Calculated properties

PBEsol gives a sheet of Ge2SSe (+2% biaxial strain in its plane) (remark: without LO-TO splitting) an ω<sub>max</sub>(Γ) of 318 cm⁻¹. Experiment gives unstrained PbO2 (P42/mnm) a highest zone-centre phonon of 653 cm⁻¹ (Raman). PBEsol gives α-PbO2 in Pbcn (+2% biaxial strain in the (100) plane) (remark: without LO-TO splitting) an ω<sub>max</sub>(Γ) of 588 cm⁻¹. PBE+D3(BJ) gives MoSTe in R3m (at a pressure of 2 GPa) (remark: without LO-TO splitting) an ω<sub>max</sub>(Γ) of 420 cm⁻¹. PET-OMAD-S (machine-learned potential) predicts that ZrSi<sub>4</sub>C<sub>5</sub> in P3m1 (remark: without LO-TO splitting) has an ω<sub>max</sub>(Γ) of 878 cm⁻¹.